{"formula": "wolframite-type MgMoO4", "xc": "MACE-MPA-0 (machine-learned potential)", "polycrystalline shear modulus in the Voigt-Reuss-Hill approximation [GPa]": 49.54, "E_VRH [GPa]": 131.1, "isotropic Poisson ratio (VRH)": 0.324, "longitudinal sound velocity v_l (polycrystalline) [km s⁻¹]": 6.516, "v_t (polycrystal) [km s⁻¹]": 3.328, "Θ_D (elastic) [K]": 493.2}
{"formula": "K6AgAuO2", "sg": "P-6m2, #187", "xc": "HSE06", "heat of formation [eV atom⁻¹]": -0.59}
{"formula": "Mg3Rh2CuIn3", "sg": "P-62m, #189", "xc": "PET-OMat-S (machine-learned potential)", "lowest ω_opt(Γ) (< 0 if imaginary) [cm-1]": 90.53}
{"formula": "Ti2NbAl9", "sg": "Fmmm, #69", "xc": "PET-MAD-S 1.6 (machine-learned potential)", "polycrystalline shear modulus in the Voigt-Reuss-Hill approximation [GPa]": 91.89, "E_VRH [GPa]": 213.9, "maximum phonon frequency at Γ (simulation cell) [cm-1]": 363.2, "ΔH_mix relative to TiAl3 (I4/mmm) and NbAl3 (I4/mmm) [meV atom⁻¹]": 2.156, "isotropic Poisson ratio (VRH)": 0.164, "longitudinal sound velocity v_l (polycrystalline) [km s⁻¹]": 7.741}
{"formula": "L21 MnPd2In", "case": "2.5 GPa", "xc": "PET-OMat-S (machine-learned potential)", "lowest ω_opt(Γ) (< 0 if imaginary) [cm-1]": 110.5}
{"formula": "hexagonal FeGe", "sg": "P6/mmm", "xc": "r2SCAN+SOC", "net magnetic moment μ [μB per atom]": 1.13, "experiment": "FeGe (cubic B20, P213): saturation moment per atom 0.5 μB"}
{"formula": "PtRuCuAl", "sg": "P4_2/mmc, #131", "xc": "r2SCAN", "density of states within about 0.2 eV of the Fermi energy [states/eV per atom]": 0.576, "spin polarization near the Fermi level [%]": -37.63, "largest on-site spin moment [μB]": 0.743}
{"formula": "Fr6Se2IBr", "sg": "P-6m2, #187", "case": "(0001)-plane biaxial strain: +2%, cell clamped out of plane", "xc": "DD-r2SCANH", "theoretical smallest valence-to-conduction band gap at the same k-point [eV]": 3.231}
{"formula": "Ba2InO3Br", "sg": "P4/nmm, #129", "case": "+1% isotropic strain within the (001) plane", "xc": "evGW@r2SCAN", "theoretical smallest valence-to-conduction band gap at the same k-point [eV]": 4.231}
{"formula": "Rb2K2Sr3CaBi4", "sg": "Fmm2, #42", "xc": "MACE-MPA-0+D3(BJ) (machine-learned potential)", "heat of formation [eV atom⁻¹]": -0.67}
{"formula": "WAlO4", "sg": "Cmmm", "case": "-2% biaxial strain in the (001) plane", "xc": "LDA", "average volume per atom [Å3/atom]": 9.5, "experiment": "unstrained WAlO4 (C2/m): volume 9.78 Å³/atom (diffraction)"}
{"formula": "Fr2CuF5", "sg": "P4/mmm, #123", "xc": "PBEsol", "remark": "doubtful", "average volume per atom [Å3/atom]": 21.9}